First-principles data

crystal & space group & case & observed & functional & remark & result \\
\hline
ZrHfN$_2$ & P-6m2 & - & - & LAK & - & DOS near E$_F$ (about ±0.2 eV) 0.253 states/eV per atom; avg. Fermi velocity v$_F$ 5.848 10⁵ m/s \\
Ga$_2$BeO$_4$ & P2$_1$/m & biaxially strained by +2.4% in the (001) plane & - & PBE & - & lowest zone-center optical phonon frequency (negative if imaginary) 78.87 cm-1 \\
cubic perovskite strontium titanium trioxide & - & +1% uniaxial strain parallel to [001] & - & rigid-ion Morse (force field) & - & lowest zone-center optical phonon frequency (negative if imaginary) 166.9 cm-1 \\
NbO2F & Amm2 & - & - & r2SCAN & doubtful: it includes the strain energy of another functional's geometry & ΔH$_f$ -2.84 eV/atom \\
WNbTe4 & - & nanosheet & - & r2SCAN & - & DOS near E$_F$ (about ±0.2 eV) 0.332 states/eV per atom \\
C (carbon) & R-3m & biaxially strained by -2% in the (0001) plane & unstrained C (graphite 2H, P63/mmc): density 2.255 g/cm³ & rev-vdW-DF2 & - & a 2.419 Å; c 20.18 Å; calculated density 2.341 g cm⁻³; average nearest-neighbor distance 1.397 Å; shortest C nearest-neighbour distance 1.397 Å; first-shell C bond distance (max.) 1.397 Å \\
VW2NbS8 & Pmm2 & +1.6% biaxial strain in the (010) plane & - & r²SCAN+D3(BJ)-ATM & - & total magnetic moment per atom 0.15 μ_B/atom \\
NbP & I41md & +3% biaxial strain in the (110) plane, other dimensions held & unstrained NbP (I41md): highest zone-centre phonon 391 cm⁻¹ (single crystal, Raman at room temperature) & SevenNet-0 (machine-learned potential) & without LO-TO splitting & top zone-centre optical mode 279 cm-1 \\
austenite (elemental iron) & - & - & C12 122 GPa (fcc, 1428 K), C44 77 GPa (γ (fcc), single crystal, 1428 K, adiabatic, approximate); Fe (Im-3m): Poisson's ratio 0.3 (298 K), longitudinal speed of sound 5920 m/s (acoustic wave velocities); Fe (phase not stated): transverse speed of sound 3240 m/s (polycrystal, 293 K, isotropic, unbounded solid), Debye temperature 467 K (calorimetric, approximate high-temperature limit) & PBE & not the ground state & second-order elastic constant C$_{12}$ 148.6 GPa; second-order elastic constant C$_{44}$ 184.8 GPa; isotropic Poisson ratio (VRH) 0.227; polycrystalline longitudinal elastic wave velocity v$_l$ 6.740 km s⁻¹; transverse sound velocity v$_t$ of the polycrystalline aggregate 4.005 km s⁻¹; Debye temperature (elastic) 602.6 K \\
Sn$_2$S$_2$SeTe & P3m1 & biaxially strained by -1% in the (0001) plane & - & PBE+D3(BJ) & - & DOS near E$_F$ (about ±0.2 eV) 0.245 states/eV per atom; E(ε) − E(0) 1.798 meV atom⁻¹; ⟨σ$_∥$⟩ (tension positive) -1.172 GPa \\
NiLi$_2$Cl$_4$ & Cmmm & - & - & PBE & - & total magnetic moment per atom 0.29 μ_B/atom \\
Ru$_2$ReYSi$_2$ & Cmmm & +2% uniaxial strain parallel to [100] & - & PBE & - & first-shell Re bond distance (max.) 2.726 Å; avg. transverse strain ε$_T$ -0.437 % \\
Ba2TiTaO6 & P4/mmm & -1% biaxial strain in the (001) plane & - & PBE & - & DOS near E$_F$ (about ±0.2 eV) 0.236 states/eV per atom; E(ε) − E(0) 3.342 meV atom⁻¹; ⟨σ$_∥$⟩ (tension positive) -3.672 GPa \\
MgSnN$_2$ (magnesium tin nitride) & P3m1 & - & - & r²SCAN+D3(BJ) & without LO-TO splitting & top zone-centre optical mode 675 cm-1 \\
ZnAuMn$_6$N$_2$ & P4/mmm & - & - & SevenNet-0 (machine-learned potential) & - & lowest zone-center optical phonon frequency (negative if imaginary) 65.06 cm-1 \\
WZr$_2$Ge$_6$ & C222 & +1.5% shear, axes [100] and [010] & - & PBEsol & - & average nearest-neighbor distance 2.668 Å; shortest Ge nearest-neighbour distance 2.650 Å; first-shell Ge bond distance (max.) 2.961 Å \\
Li3AsO4 & Pmn21 & - & - & r²SCAN+D4 & - & electron effective mass m* 0.60 m0 \\
B2S2Te & I41md & - & - & PBE & - & calculated band gap 1.78 eV \\
cubic barium zirconium oxide & - & - & band gap 5.3 eV (cubic perovskite) & GW (G0W0@PBE) & - & calculated band gap 4.61 eV \\
Sn$_3$HfO$_8$ & I-42m & at the lattice parameters of HfZr$_3$O$_8$ & - & PBEsol & without LO-TO splitting & top zone-centre optical mode 715 cm-1 \\
ReTaB$_4$ & P-6m2 & - & - & PBE & - & DOS near E$_F$ (about ±0.4 eV) 0.294 states/eV per atom \\
PbMn$_2$Sr$_2$ & Pbam & - & - & PBE & - & maximum site-projected spin moment 3.670 μB \\
SnNiCuAg & F-43m & - & - & PBE & - & volume 15.6 Å^3/atom \\
Ru3Ir2Co & C2/m & +0.5% biaxial strain in the (100) plane & - & PBEsol & doubtful & total magnetic moment per atom 0.09 μ_B/atom \\
monoclinic In$_{2}$GaAlN$_{4}$ & No. 6 & uniaxially strained by +2% along [010] & - & GLLB-SC & - & calculated lowest direct band-gap energy E$_{dir}$ 1.524 eV \\
ZrSc$_2$As$_2$Se$_2$ & Pmmm & biaxially strained by +2% in the (001) plane & - & LDA (VWN) & - & DOS near E$_F$ (about ±0.2 eV) 0.387 states/eV per atom \\
GeSi$_9$ & I-4m2 & +1.6% uniaxial strain parallel to [100] & - & PBE & - & electron effective mass m* 0.28 m0 \\
SiO$_2$ (silicon(IV) oxide) & P6$_2$22 & +3.6% shear, axes [0001] and [11-20] & unstrained SiO2 (P42/mnm): optical gap 8.75 eV (single crystal, 290 K, optical absorption threshold) & mBJ & - & calculated lowest direct band-gap energy E$_{dir}$ 8.472 eV \\
Zr$_2$HfN$_3$ & I4/mmm & - & - & PET-OMat-S (machine-learned potential) & - & ΔH$_f$ -1.82 eV/atom \\
cubic perovskite GeTiO$_3$ & - & - & - & HSE06 & - & calculated lowest direct band-gap energy E$_{dir}$ 3.167 eV \\
Sb2S3 & R-3m & - & Sb2S3 (Pnma): smallest direct gap 1.72 eV (single crystal, optical absorption) & r²SCAN+rVV10 & - & calculated lowest direct band-gap energy E$_{dir}$ 0.337 eV \\
CdY & Pm-3m & at the lattice parameters of TmCd & - & r2SCAN & - & DOS near E$_F$ (about ±0.2 eV) 0.856 states/eV per atom; avg. Fermi velocity v$_F$ 4.231 10⁵ m/s \\